| formula | space group | theory | result | observed |
|---|---|---|---|---|
| tetragonal Mn2YGe2 | I4/mmm | r2SCAN | average linear coefficient of thermal expansion (CTE) at 100 K 9.1 10⁻⁶/K; average linear coefficient of thermal expansion (CTE) at 200 K 12.6 10⁻⁶/K; average linear coefficient of thermal expansion (CTE) at 300 K 13.4 10⁻⁶/K; average linear coefficient of thermal expansion (CTE) at 400 K 13.7 10⁻⁶/K; average linear coefficient of thermal expansion (CTE) at 500 K 13.8 10⁻⁶/K; average linear coefficient of thermal expansion (CTE) at 700 K 13.9 10⁻⁶/K | - |
| L12 Ru3Nb | Pm-3m | r2SCAN | average linear coefficient of thermal expansion (CTE) at 1000 K 9.0 10⁻⁶/K; average linear coefficient of thermal expansion (CTE) at 1300 K 9.2 10⁻⁶/K | - |
| rhombohedral Bi3SbTe6 | R-3m | r2SCAN+rVV10 | average linear coefficient of thermal expansion (CTE) at 1000 K 14.2 10⁻⁶/K | - |
| wurtzite-derived WZn3N4 | - | r2SCAN | average linear coefficient of thermal expansion (CTE) at 1000 K 7.2 10⁻⁶/K; average linear coefficient of thermal expansion (CTE) at 1300 K 7.3 10⁻⁶/K | - |
| pyrochlore lutetium stannate | - | r2SCAN | average linear coefficient of thermal expansion (CTE) at 100 K 5.4 10⁻⁶/K; average linear coefficient of thermal expansion (CTE) at 200 K 7.9 10⁻⁶/K; average linear coefficient of thermal expansion (CTE) at 300 K 9.2 10⁻⁶/K; average linear coefficient of thermal expansion (CTE) at 400 K 9.8 10⁻⁶/K; average linear coefficient of thermal expansion (CTE) at 500 K 10.2 10⁻⁶/K; average linear coefficient of thermal expansion (CTE) at 700 K 10.6 10⁻⁶/K | linear thermal expansion coefficient 8.97 10⁻⁶/K (powder, 298 to 1273 K, high-temperature X-ray diffraction) |
| Cd3ZnSe4 | P-43m | r2SCAN+rVV10 | average linear coefficient of thermal expansion (CTE) at 100 K 1.5 10⁻⁶/K; average linear coefficient of thermal expansion (CTE) at 200 K 4.1 10⁻⁶/K; average linear coefficient of thermal expansion (CTE) at 300 K 4.7 10⁻⁶/K; average linear coefficient of thermal expansion (CTE) at 400 K 4.9 10⁻⁶/K; average linear coefficient of thermal expansion (CTE) at 500 K 5.0 10⁻⁶/K; average linear coefficient of thermal expansion (CTE) at 700 K 5.1 10⁻⁶/K | - |
| cubic ordered AlSb0.75As0.25 | P-43m | r2SCAN+rVV10 | average linear coefficient of thermal expansion (CTE) at 1000 K 5.5 10⁻⁶/K; average linear coefficient of thermal expansion (CTE) at 1300 K 5.5 10⁻⁶/K | - |
| CuAu-ordered Ga0.5Al0.5N | - | r2SCAN | average linear coefficient of thermal expansion (CTE) at 200 K 2.0 10⁻⁶/K; average linear coefficient of thermal expansion (CTE) at 300 K 3.4 10⁻⁶/K; average linear coefficient of thermal expansion (CTE) at 400 K 4.3 10⁻⁶/K; average linear coefficient of thermal expansion (CTE) at 500 K 4.9 10⁻⁶/K; average linear coefficient of thermal expansion (CTE) at 700 K 5.4 10⁻⁶/K; average linear coefficient of thermal expansion (CTE) at 1000 K 5.8 10⁻⁶/K | - |
| cubic GeV4S8 | F-43m | r2SCAN | average linear coefficient of thermal expansion (CTE) at 100 K 5.4 10⁻⁶/K; average linear coefficient of thermal expansion (CTE) at 200 K 9.8 10⁻⁶/K; average linear coefficient of thermal expansion (CTE) at 300 K 11.3 10⁻⁶/K; average linear coefficient of thermal expansion (CTE) at 400 K 11.9 10⁻⁶/K; average linear coefficient of thermal expansion (CTE) at 500 K 12.2 10⁻⁶/K; average linear coefficient of thermal expansion (CTE) at 700 K 12.5 10⁻⁶/K | - |
| FeSi-type manganese silicide | - | r2SCAN | average linear coefficient of thermal expansion (CTE) at 100 K 3.8 10⁻⁶/K; average linear coefficient of thermal expansion (CTE) at 200 K 8.0 10⁻⁶/K; average linear coefficient of thermal expansion (CTE) at 300 K 9.4 10⁻⁶/K; average linear coefficient of thermal expansion (CTE) at 400 K 10.0 10⁻⁶/K; average linear coefficient of thermal expansion (CTE) at 500 K 10.3 10⁻⁶/K; average linear coefficient of thermal expansion (CTE) at 700 K 10.5 10⁻⁶/K | - |
| cubic magnesium thioindate (MgIn2S4) | Fd-3m | r2SCAN | average linear coefficient of thermal expansion (CTE) at 100 K 4.0 10⁻⁶/K; average linear coefficient of thermal expansion (CTE) at 200 K 7.5 10⁻⁶/K; average linear coefficient of thermal expansion (CTE) at 300 K 8.6 10⁻⁶/K; average linear coefficient of thermal expansion (CTE) at 400 K 9.1 10⁻⁶/K; average linear coefficient of thermal expansion (CTE) at 500 K 9.3 10⁻⁶/K; average linear coefficient of thermal expansion (CTE) at 700 K 9.5 10⁻⁶/K | - |
| InNbO4 | P2/c | r2SCAN | average linear coefficient of thermal expansion (CTE) at 100 K 1.3 10⁻⁶/K; average linear coefficient of thermal expansion (CTE) at 200 K 3.2 10⁻⁶/K; average linear coefficient of thermal expansion (CTE) at 300 K 4.4 10⁻⁶/K; average linear coefficient of thermal expansion (CTE) at 400 K 5.1 10⁻⁶/K; average linear coefficient of thermal expansion (CTE) at 500 K 5.4 10⁻⁶/K; average linear coefficient of thermal expansion (CTE) at 700 K 5.8 10⁻⁶/K | - |
| wurtzite indium mononitride | P63mc | r2SCAN | average linear coefficient of thermal expansion (CTE) at 1300 K 5.7 10⁻⁶/K | - |
| rhombohedral WSc6O12 | R-3 | r2SCAN | average linear coefficient of thermal expansion (CTE) at 100 K 2.4 10⁻⁶/K; average linear coefficient of thermal expansion (CTE) at 200 K 5.5 10⁻⁶/K; average linear coefficient of thermal expansion (CTE) at 300 K 7.2 10⁻⁶/K; average linear coefficient of thermal expansion (CTE) at 400 K 8.0 10⁻⁶/K; average linear coefficient of thermal expansion (CTE) at 500 K 8.4 10⁻⁶/K; average linear coefficient of thermal expansion (CTE) at 700 K 8.9 10⁻⁶/K | - |
| rhombohedral Sc4Ba3O9 | R-3 | r2SCAN | average linear coefficient of thermal expansion (CTE) at 100 K 5.7 10⁻⁶/K; average linear coefficient of thermal expansion (CTE) at 200 K 9.0 10⁻⁶/K; average linear coefficient of thermal expansion (CTE) at 300 K 10.4 10⁻⁶/K; average linear coefficient of thermal expansion (CTE) at 400 K 11.2 10⁻⁶/K; average linear coefficient of thermal expansion (CTE) at 500 K 11.5 10⁻⁶/K; average linear coefficient of thermal expansion (CTE) at 700 K 11.9 10⁻⁶/K | - |
| trigonal zinc(II) sulfide (ZnS) | P3m1 | r2SCAN | average linear coefficient of thermal expansion (CTE) at 200 K 6.1 10⁻⁶/K; average linear coefficient of thermal expansion (CTE) at 300 K 7.4 10⁻⁶/K; average linear coefficient of thermal expansion (CTE) at 400 K 7.9 10⁻⁶/K; average linear coefficient of thermal expansion (CTE) at 500 K 8.2 10⁻⁶/K; average linear coefficient of thermal expansion (CTE) at 700 K 8.4 10⁻⁶/K; average linear coefficient of thermal expansion (CTE) at 1000 K 8.5 10⁻⁶/K | ZnS (zincblende, F-43m): linear thermal expansion coefficient 6.36 10⁻⁶/K (300 K) |